Computed values

hybrid DFT (HSE06) predicts that a (001) slab of Ge2Sn (#141) (9.0 Å layer with hydrogen surface passivation) has a calculated energy gap of 1.10 eV.
DFT (r2SCAN) gives the (110) surface of NiTaO4 (I41md) (4.6 Å film) a calculated energy gap of 1.18 eV.
HISS predicts that the (001) surface of Hf6Fe5Ni (Immm) (6.6 Å film) has a calculated energy gap of 0.00 eV.
hybrid DFT (HSE06) gives a (010) slab of Cs2SnTe4Zn2 (#12) (film 9.0 angstroms in thickness) a calculated energy gap of 1.72 eV.
hybrid DFT (HSE06) gives MnPt2Ta (#139) a calculated energy gap of 0.00 eV.
HISS+SOC predicts that the (11-20) surface of Hf2CN4 (P-3m1) (3.5 Å film) has a calculated energy gap of 3.10 eV.
DFT (PBEsol) predicts that Na2O3U (#12) (remark: doubtful) has a calculated energy gap of 0.00 eV.
hybrid DFT (HSE06) predicts that the (10-10) surface of Mg2RhSi (P63/mmc) (7.2 Å film) has a calculated energy gap of 0.00 eV.
hybrid DFT (HSE06) predicts that a (100)-oriented film of AlAu2Ca2 (thickness: approx. 15 Å, indexing: ordered cell, substitution: Hg for outermost Au) has a calculated energy gap of 0.00 eV.
AM05 gives MgO3Zn2 (#31) a calculated energy gap of 1.40 eV. In experiments on MgO3Zn2 (alloy, P63mc), the band gap is 3.99 eV (film, optical transmission).
DFT (r2SCAN) predicts that a (11-20) slab of Al2In2NP3 (#156) (film 3.8 angstroms in thickness) has a calculated energy gap of 2.38 eV.
hybrid DFT (HSE06) predicts that Ga4Mg2Y (#15) has a calculated energy gap of 0.00 eV.
rSCAN predicts that ordered Pd4Te0.5S0.5 (#81) has a calculated energy gap of 0.00 eV.
MS0 gives a (100) slab of AlBaSi2Zn (#119) (film 4.4 angstroms in thickness) a calculated energy gap of 0.00 eV.
hybrid DFT (HSE06) gives a (110) slab of O4PtSn (#109) (film 4.6 angstroms in thickness) a calculated energy gap of 2.11 eV.
hybrid DFT (HSE06) gives a (110) slab of ordered In0.5Ga0.5Bi (#122) (film 6.9 angstroms in thickness) a calculated energy gap of 0.40 eV.
r²SCAN+SOC predicts that a (110) slab of MgPd8 (#139) (film 11.7 angstroms in thickness) has a calculated energy gap of 0.00 eV.
DFT (r2SCAN) predicts that a (010) slab of MoO8VW2 (#65) (film 10.2 angstroms in thickness) (remark: doubtful) has a calculated energy gap of 0.00 eV.
HISS predicts that S7SeTa2W2 (#8) (remark: doubtful) has a calculated energy gap of 0.21 eV.
hybrid DFT (HSE06) gives a (100) slab of ordered W0.5Mo0.5 (#129) (film 8.9 angstroms in thickness) a calculated energy gap of 0.00 eV.
DFT (PBEsol) predicts that V4FeS4 (I4/m) has a calculated energy gap of 0.00 eV.
TASK gives Tl3AsSe2S (Cm) a calculated energy gap of 1.73 eV.
hybrid DFT (HSE06) gives a (010) slab of MoTaW2 (#44) (film 9.0 angstroms in thickness) a calculated energy gap of 0.00 eV.
DFT (r2SCAN) gives MgSc2Si2 (#127) a calculated energy gap of 0.00 eV.
DFT (r2SCAN) predicts that a (110) slab of AuCaZn3 (#63) (film 5.1 angstroms in thickness) has a calculated energy gap of 0.00 eV.
DFT (PBEsol) gives a (100) slab of Ag3Pd (#59) (film 7.0 angstroms in thickness) a calculated energy gap of 0.00 eV.
DFT (r2SCAN) predicts that a (100) slab of Fe3N2 (#62) (film 5.7 angstroms in thickness) has a calculated energy gap of 0.00 eV.
evGW0@r²SCAN predicts that Ag4CoIr3Te8 (#166) (remark: doubtful: the step to a band edge, which was taken from another method's bands, may not hold here) has a calculated energy gap of 1.02 eV.
hybrid DFT (HSE06) gives a (110) slab of Ag3RuSc4 (#123) (film 4.6 angstroms in thickness) a calculated energy gap of 0.00 eV.
hybrid DFT (HSE06) predicts that an isolated sheet of Fe2Ga2S5 (#164) (2-layer slab) (remark: not the ground state; doubtful: the cells may be in different spin or electronic states, so their differences needn't come from the stated change) has a calculated energy gap of 1.58 eV.
hybrid DFT (HSE06) predicts that a (100) slab of Br4HgTl2 (#12) (film 11.8 angstroms in thickness) has a calculated energy gap of 2.84 eV.
DFT (PBEsol) predicts that cubic perovskite GeO3Pb has a calculated energy gap of 0.00 eV. In the lab, GeO3Pb (phase not stated) shows an optical gap of 3.94 eV (powder, nanostructure, flower-like microstructures of nanorods 100-300 nm wide, optical absorption edge).